Task: estimate the r²SCAN+rVV10 result for Ge5H10N2Te2 (space group C2/c) (at 6 GPa).
Answer: volume 12 A^3/atom

Q: What does HSE06+D3 give for CS<sub>2</sub> (space group P4<sub>2</sub>/mnm, no. 136) (under an applied pressure of 1 GPa)?
A: The volume is 26 A^3/atom.

Task: estimate the DFT-PBEsol result for Cu<sub>3</sub>CdHfO<sub>6</sub> (space group R3m, no. 160).
Answer: magnetization M 0.2 Bohr magnetons per atom

Task: estimate the MS-PBEl result for VCu<sub>2</sub>Ge (space group I4/mmm, no. 139).
Answer: DOS within ~0.2 eV of E<sub>F</sub> 0.813 states/eV per atom and mean Fermi speed 3.655 10⁵ m/s

Q: What does OFR2 give for Ag (space group Im-3m) (+2.4% uniaxial strain along [001]) (remark: doubtful)?
A: The total energy per atom referenced to zero strain is -3.472 meV atom⁻¹.

Q: What does DFT (LDA) give for B2 TiRu (space group Pm-3m)?
A: The elastic stiffness constant C<sub>44</sub> is 93.02 GPa, the Poisson's ratio ν<sub>H</sub> in the Hill approximation is 0.296, the v<sub>L</sub> (polycrystal) is 6.730 km/s, the speed of sound (shear waves, polycrystal) is 3.622 km/s and the Debye temperature from elastic constants is 502.1 K.

Task: estimate the DFT-HSE06 result for Zr<sub>4</sub>AsSe<sub>5</sub> (space group C2/m, no. 12) (-2.4% biaxial strain parallel to (001)).
Answer: computed E<sub>g</sub> 0.0 eV

Q: What does SevenNet-0 (machine-learned potential) give for Li<sub>2</sub>PbF<sub>6</sub> (space group P-31m, no. 162)?
A: The G<sub>H</sub> is 24.36 GPa, the Young's modulus (Voigt–Reuss–Hill average) is 61.00 GPa, the elastic stiffness constant C<sub>11</sub> is 71.17 GPa, the elastic stiffness constant C<sub>12</sub> is 24.16 GPa, the elastic stiffness constant C<sub>13</sub> is 26.79 GPa and the elastic stiffness constant C<sub>33</sub> is 71.35 GPa.

Q: What does DFT-r2SCAN give for Ba<sub>3</sub>V<sub>2</sub>O<sub>7</sub> (space group I4/mmm, no. 139) (in the ferromagnetic phase)?
A: The magnetization M is 0.2 Bohr magnetons per atom.

Task: estimate the HSE12 result for CaLaPt<sub>2</sub>Si<sub>4</sub> (space group Amm2, no. 38) (in the unit cell of CaLaNi<sub>2</sub>Si<sub>4</sub>).
Answer: computed E<sub>g</sub> 0.0 eV

Q: What does SOGGA11 give for Rb<sub>2</sub>CdGeSe<sub>4</sub> (space group I-4, no. 82) (+3% shear, axes [100] and [001])?
A: The average electron effective mass is 0.71 m₀.

Q: What does DFT-r2SCAN give for Co<sub>4</sub>Ni<sub>3</sub> (space group I4/mmm, no. 139)?
A: The DOS within ~0.2 eV of E<sub>F</sub> is 0.840 states/eV per atom, the spin polarization around the Fermi energy is -66.40 %, the G<sub>H</sub> is 107.5 GPa, the Young's modulus (Voigt–Reuss–Hill average) is 276.6 GPa, the elastic stiffness constant C<sub>11</sub> is 402.6 GPa and the elastic stiffness constant C<sub>12</sub> is 87.66 GPa.

Task: estimate the DFT-HSE06 result for Ca2CoTeO6 (space group P21/c) (no spin).
Answer: computed E<sub>g</sub> 0.0 eV

Task: estimate the DFT-r2SCAN result for CrTiSiC<sub>3</sub> (space group P3m1, no. 156).
Answer: bulk modulus 188 GPa

Task: estimate the DFT-HSE06 result for Hf4Ru5Zn (space group P4/mmm) (at 5 GPa).
Answer: computed E<sub>g</sub> 0.0 eV

Task: estimate the TM result for PbPo (space group Fm-3m).
Answer: E<sub>f</sub> -0.2 eV atom⁻¹

Task: estimate the PBE0 result for C<sub>54</sub>H<sub>58</sub>Sn<sub>2</sub> (space group P-1, no. 2).
Answer: computed E<sub>g</sub> 1.6 eV

Task: estimate the rev-vdW-DF2 result for HfZrSnSe<sub>6</sub> (space group P312, no. 149).
Answer: frequency of the lowest Γ-point optical mode (negative values denote imaginary frequencies) 38.15 cm⁻¹

Task: estimate the DFT-PBEsol result for RbNaAg<sub>2</sub>Se<sub>2</sub> (space group C2/m, no. 12).
Answer: directionally averaged hole effective mass (harmonic mean) 1.050 m₀, G<sub>H</sub> 5.86 GPa, Young's modulus (Voigt–Reuss–Hill average) 14.65 GPa, Poisson's ratio ν<sub>H</sub> in the Hill approximation 0.249 and v<sub>L</sub> (polycrystal) 2.071 km/s

Q: What does DFT (LDA) give for C<sub>10</sub>H<sub>12</sub>O<sub>8</sub> (space group P-1, no. 2) (under an applied pressure of 6 GPa) (remark: doubtful)?
A: The directionally averaged hole effective mass (harmonic mean) is 3.211 m₀.

Q: What does DFT-PBEsol give for Sr<sub>2</sub>CoB<sub>2</sub>O<sub>6</sub> (space group C2/m, no. 12) (-1.5% biaxial strain parallel to (001))?
A: The maximum site-projected spin moment is 2.580 Bohr magnetons, the total energy per atom referenced to zero strain is 4.649 meV atom⁻¹ and the mean in-plane stress (negative in compression) is -4.375 GPa.

Q: What does DFT-r2SCAN give for HfTiCu (space group P4/nmm) (-1.5% biaxial strain in the (110) plane)?
A: The DOS within ~0.2 eV of E<sub>F</sub> is 0.527 states/eV per atom, the total energy per atom referenced to zero strain is 4.851 meV atom⁻¹ and the mean in-plane stress (negative in compression) is -3.025 GPa.

Task: estimate the DFT-r2SCAN result for RhCo6 (space group C2/m) (+1% biaxial strain in the (001) plane).
Answer: DOS within ~0.2 eV of E<sub>F</sub> 0.760 states/eV per atom, spin polarization around the Fermi energy -60.21 %, maximum site-projected spin moment 1.965 Bohr magnetons, total energy per atom referenced to zero strain 2.611 meV atom⁻¹ and mean in-plane stress (negative in compression) 3.879 GPa

Task: estimate the DFT-r2SCAN result for MgNi<sub>2</sub>O<sub>3</sub> (space group C2/m, no. 12).
Answer: directionally averaged hole effective mass (harmonic mean) 1.174 m₀ and maximum site-projected spin moment 1.692 Bohr magnetons

Task: estimate the HSE06+D3 result for C<sub>2</sub>H<sub>6</sub>Zn (space group P2<sub>1</sub>/c, no. 14) (under an applied pressure of 3 GPa).
Answer: volume 8 A^3/atom
In the lab, C2H6Zn (P21/c) at ambient pressure shows a volume of 10.61 Å³/atom (150 K, diffraction).

Task: estimate the DFT-PBEsol result for CdTiSeO<sub>6</sub> (space group P-31c, no. 163).
Answer: elastic stiffness constant C<sub>13</sub> 73.34 GPa, elastic stiffness constant C<sub>33</sub> 143.2 GPa, elastic stiffness constant C<sub>44</sub> 38.33 GPa, Poisson's ratio ν<sub>H</sub> in the Hill approximation 0.329, v<sub>L</sub> (polycrystal) 6.078 km/s and speed of sound (shear waves, polycrystal) 3.066 km/s

Task: estimate the SevenNet-0 (machine-learned potential) result for NiCu3Al (space group I4mm).
Answer: volume 12 A^3/atom

Task: estimate the optPBE-vdW result for Li<sub>3</sub>SbO<sub>4</sub> (space group C2/m, no. 12) (remark: doubtful).
Answer: directionally averaged hole effective mass (harmonic mean) 2.273 m₀

Q: What does HISS give for Sn<sub>6</sub>CO<sub>2</sub> (space group P-31m, no. 162)?
A: The DOS within ~0.2 eV of E<sub>F</sub> is 0.283 states/eV per atom.

Task: estimate the DFT-PBEsol result for Y<sub>3</sub>Pd<sub>3</sub>Al<sub>2</sub>Cd (space group Amm2, no. 38).
Answer: DOS within ~0.2 eV of E<sub>F</sub> 0.669 states/eV per atom

Q: What does DFT-PBEsol give for wurtzite SiC (initially wurtzite)?
A: The computed E<sub>g</sub>^dir is 3.858 eV.
In experiments on SiC (cubic, F-43m), the smallest direct gap is 6.0 eV (300 K).

Task: estimate the DFT-PBEsol result for SrCu<sub>2</sub>SiSe<sub>4</sub> (space group I222, no. 23).
Answer: onset of the high-absorption region (α ≥ 10/μm) 1.992 eV, spectral reflectance at 589 nm 33.38 %, refractive index n (λ = 589 nm) 3.616, imaginary part of the refractive index at 589 nm 0.637, refractive index n (λ = 193 nm) 1.826 and imaginary part of the refractive index at 193 nm 2.269